Bulk modulus, by material and method

### orthorhombic perovskite KNbO3
| source | value | notes |
|---|---|---|
| DFT-PBE | 100.9 GPa | calculated |
| r2SCAN+rVV10 | 141 GPa | calculated |
| measured | 142 GPa | high-pressure X-ray diffraction |
| measured | 138 GPa | perovskite |
| measured | 143 GPa | orthorhombic, 300 K, isothermal, Murnaghan fit up to 12 GPa, X-ray diffraction under pressure |

### Sr2GdCu2RuO8 (P4/mmm)
| source | value | notes |
|---|---|---|
| DFT-r2SCAN | 150 GPa | calculated |
| measured | 147 GPa | tetragonal Gd-1212, powder, 298 K, Birch-Murnaghan fit to 32 GPa, B0' = 8.5, synchrotron XRD |

### B1 ZrN
| source | value | notes |
|---|---|---|
| DFT-HSE06 | 274.8 GPa | calculated |
| DFT-PBEsol | 270.2 GPa | calculated |
| PW91 | 251.7 GPa | calculated |
| vdW-DF3-opt2 | 260.8 GPa | calculated |
| DFT-PBE | 250.3 GPa | calculated |
| optB88-vdW | 253.7 GPa | calculated |
| PET-OMAD-S (machine-learned potential) | 240 GPa | calculated |
| DFT (LDA) | 284.4 GPa | calculated |
| measured | 248 GPa | - |
| measured | 216 GPa | single crystal, from measured single-crystal elastic constants |
| measured | 249 GPa | cubic rocksalt |

### double perovskite Ba2MgWO6 (Fm-3m)
| source | value | notes |
|---|---|---|
| DFT-PBE | 121.7 GPa | calculated |
| BLYP | 113.6 GPa | calculated |
| DFT-HSE06 | 133 GPa | calculated |
| DFT-r2SCAN | 136 GPa | calculated |
| r2SCAN+U | 135 GPa | calculated |
| DFT-PBEsol | 135.8 GPa | calculated |
| PET-MAD-S 1.6 (machine-learned potential) | 128.4 GPa | calculated |
| r2SCAN+rVV10 | 141 GPa | calculated |
| measured | 137 GPa | powder, high-pressure equation of state |

### NaCl-type NaI
| source | value | notes |
|---|---|---|
| DFT-HSE06 | 15.7 GPa | calculated |
| DFT (LDA) | 20.84 GPa | calculated |
| DFT-PBEsol | 17.12 GPa | calculated |
| DFT-PBE | 15.1 GPa | calculated |
| optB88-vdW | 17.6 GPa | calculated |
| PBEsol, Reuss's bound at 300 K, on the crystal relaxed again in that | 14.3 GPa | calculated |
| DFT-r2SCAN | 17.16 GPa | calculated |
| LAK | 19.4 GPa | calculated |
| measured | 15 GPa | shock wave |

### BiTeCl (P63mc)
| source | value | notes |
|---|---|---|
| r2SCAN+rVV10 | 23.5 GPa | calculated |
| measured | 29 GPa | hexagonal layered low-pressure phase, high-pressure powder XRD |

### HgS (P3121)
| source | value | notes |
|---|---|---|
| DFT-PBEsol | 67.02 GPa | calculated |
| measured | 19.4 GPa | cinnabar, powder, compressibility data |

### hexagonal Ge2Sb2Te5
| source | value | notes |
|---|---|---|
| r2SCAN+D4 | 34 GPa | calculated |
| r2SCAN+rVV10 | 33 GPa | calculated |
| measured | 44 GPa | trigonal, 298 K, Birch-Murnaghan fit, K' fixed at 4, high-pressure X-ray diffraction |

### AlN (Fm-3m)
| source | value | notes |
|---|---|---|
| BLYP | 223.7 GPa | calculated |
| DFT-r2SCAN | 277.1 GPa | calculated |
| DFT-PBE | 251.9 GPa | calculated |
| DFT-PBEsol | 263.4 GPa | calculated |
| PET-OMat-S (machine-learned potential) | 227.4 GPa | calculated |
| DFT (LDA) | 267.5 GPa | calculated |
| rSCAN | 279.8 GPa | calculated |
| PBE+D3 | 262.3 GPa | calculated |
| measured | 295 GPa | powder, diamond anvil cell equation of state |
| measured | 304 GPa | shock compression equation of state |
| measured | 221 GPa | rock-salt, high-pressure phase, zero-pressure value, energy-dispersive XRD |

### D019 MgCd3
| source | value | notes |
|---|---|---|
| DFT-r2SCAN | 54 GPa | calculated |
| r2SCAN+rVV10 | 58 GPa | calculated |
| measured | 40.1 GPa | Voigt average from measured stiffnesses |

### Sr-åkermanite (Sr2MgSi2O7) (P-421m)
| source | value | notes |
|---|---|---|
| r2SCAN+rVV10 | 97 GPa | calculated |
| DFT-r2SCAN | 95 GPa | calculated |
| measured | 107 GPa | high-pressure synchrotron X-ray diffraction |

### rhombohedral Sb
| source | value | notes |
|---|---|---|
| PBE0 | 36.9 GPa | calculated |
| HSEsol | 44.1 GPa | calculated |
| DFT (LDA) | 44.16 GPa | calculated |
| DFT-HSE06 | 38.8 GPa | calculated |
| r2SCAN0 | 34.4 GPa | calculated |
| vdW-DF3-opt2 | 39 GPa | calculated |
| DFT-PBE | 34.2 GPa | calculated |
| r2SCANh | 34.7 GPa | calculated |
| measured | 42 GPa | 298 K |
| measured | 38.3 GPa | 298 K, isothermal |